DFT results

PET-OMAD-S (machine-learned potential) predicts that Cs2F6Pd (space group #225) (under uniaxial strain of +1% in the [111] direction) has an energy relative to the unstrained structure of 0.124 meV/atom and a uniaxial stress σ (positive in tension) of 0.192 GPa.
DFT (r2SCAN) gives N3Th2Zn (space group #71) a DOS near E_F (about ±0.4 eV) of 0.216 states/eV per atom.
PET-MAD-S 1.6 (machine-learned potential) predicts that GaAl2N3 (space group I-4m2) has an incompressibility of 196 GPa.
DFT (r2SCAN) gives Co4Fe3Ni4Pt (space group #25) a magnetic moment of 1.6 μB per atom.
DFT (PBEsol) gives CoPd2Si6 (space group #139) (using the CoNi2Si6 cell parameters) a mean NN distance of 2.290 angstrom and an average Pd-site bond length (8 nearest neighbors) of 2.352 angstrom.
DFT (PBEsol) gives Pt2NiCu3 (space group Cm) (-1% biaxial strain in the (001) plane) a unit-cell edge length a of 13.13 angstrom, a cell length b of 2.640 angstrom, a cell length c of 4.462 angstrom, a ρ of 14.32 g cm⁻³, a mean NN distance of 2.520 angstrom and a minimum first-shell distance around Ni of 2.497 angstrom.
MACE-MPA-0 (machine-learned potential) gives AlGaO3 (space group #155) (+1% (0001) biaxial strain) an energy relative to the unstrained structure of 2.834 meV/atom and an average in-plane stress (tensile positive) of 4.798 GPa.
DFT (PBE) gives Al2PAs (space group Pm) (+1.6% uniaxial strain along [010]) a calculated band gap of 1.3 eV.
RPBE predicts that ordered Ga0.2Al0.8Sb (space group #82) has an orientationally averaged effective hole mass (harmonic average) of 0.143 m₀.
DFT (PBEsol) gives C2CaK2O6 (space group #166) (-3% (10-10) biaxial strain) a relative change in the (10-10) interplanar spacing of 1.927 %.
DFT (PBEsol) predicts that Ga2PAs (space group P3m1) has a lowest Γ-point phonon frequency excluding acoustic modes (imaginary reported as negative) of 63.70 cm-1.
DFT (PBE) gives Co3NiSi4 (space group #146) (-1.5% (0001) biaxial strain) a relative change in the (0001) interplanar spacing of 1.194 %.
DFT (PBEsol) gives Fe3Ni2 (space group P4/mmm) (-2% biaxial strain in the (001) plane) a relative change in the (001) interplanar spacing of 1.786 %.
PBE+D3(BJ) predicts that MoSeTe (space group P-6m2) has a formation energy of -0.4 eV per atom.
DFT (r2SCAN) predicts that AlCu (space group P-6m2) (+1% uniaxial strain along [1-100]) has a DOS near E_F (about ±0.2 eV) of 0.222 states/eV per atom and a mean carrier speed at the Fermi energy of 8.634 10⁵ m/s.
PET-OMAD-S (machine-learned potential) predicts that ordered Mg0.5Zn0.5La3 (space group #123) has a lowest Γ-point phonon frequency excluding acoustic modes (imaginary reported as negative) of -41.44 cm-1.
DFT (PBEsol) gives SnSiO4 (space group P2) a lowest Γ-point phonon frequency excluding acoustic modes (imaginary reported as negative) of 62.21 cm-1, a one-third of the trace of the high-frequency dielectric tensor of 3.258 and a static refractive index n(0) averaged over directions of 1.805.
DFT (r2SCAN) predicts that Ba2CoS4Zn (space group #123) (remark: doubtful) has a maximum spin magnetic moment on a single atom of 1.798 Bohr magnetons.
DFT (PBEsol) gives FeCoPtNi (space group Pmmm) (-2.4% biaxial strain in the (010) plane) a magnetic moment of 1.4 μB per atom. As measured, unstrained FeCoPtNi (alloy, Fm-3m) has a saturation moment per atom of 1.452 μB (50 K, isothermal magnetization).
PBE+U predicts that O6Sr3V2 (space group #12) has a formation energy of -2.8 eV per atom.
DFT (PBEsol) gives ordered AlP0.25As0.75 (space group #8) (under biaxial strain of -2.25% in the (001) plane, other dimensions fixed) an orientationally averaged effective hole mass (harmonic average) of 0.358 m₀, an energy relative to the unstrained structure of 13.21 meV/atom and an average in-plane stress (tensile positive) of -4.346 GPa.
DFT (PBE) predicts that NaSrP (space group P-62m) has a unit-cell edge length a of 7.699 angstrom, a cell length c of 4.497 angstrom, a ρ of 3.055 g cm⁻³, a mean NN distance of 3.022 angstrom, a minimum first-shell distance around Na of 2.920 angstrom and a maximum first-shell bond length around sodium of 3.570 angstrom.
PET-OMat-S (machine-learned potential) predicts that Hg5STe4 (space group R3m) has a lowest Γ-point phonon frequency excluding acoustic modes (imaginary reported as negative) of 15.96 cm-1.
revPBE gives ordered Ba2Zr0.5Ti0.5SnO6 (space group #139) an electron band mass of 0.31 m₀.